* tetragonal PdSe (space group P4$_{2}$/mbc, No. 135): vdW-DF3-opt2 volume per atom 20.1 Å^3/atom [measured: volume 19.50 Å³/atom (153 K, diffraction)]
* cubic NbFeSb (space group F$\bar{4}$3m, No. 216): B3LYP volume per atom 17.6 Å^3/atom
* LaPO4 (space group P21/c): hybrid DFT (HSE06) volume per atom 12.9 Å^3/atom [measured: volume 12.66 Å³/atom (diffraction)]
* rock-salt TmTe (space group Fm-3m), 4f electrons in the valence: r2SCAN+U volume per atom 32.4 Å^3/atom [measured: volume 27.67 Å³/atom (diffraction)]
* A15 Cr$_{3}$Ir: r2SCAN+D4 volume per atom 13.0 Å^3/atom [measured: volume 12.85 Å³/atom (diffraction)]
* rutile FeF$_{2}$ (space group P4$_{2}$/mnm, No. 136): vdW-DF-cx volume per atom 12.0 Å^3/atom [measured: volume 12.16 Å³/atom (diffraction)]
* CsCdAuS2 (space group Cmme): vdW-DF2 volume per atom 31.8 Å^3/atom [measured: volume 27.93 Å³/atom (diffraction)]
* Ba3Er2P4S16 (space group Pbcn): r2SCAN+rVV10 volume per atom 24.5 Å^3/atom [measured: volume 24.56 Å³/atom (293 K, diffraction)]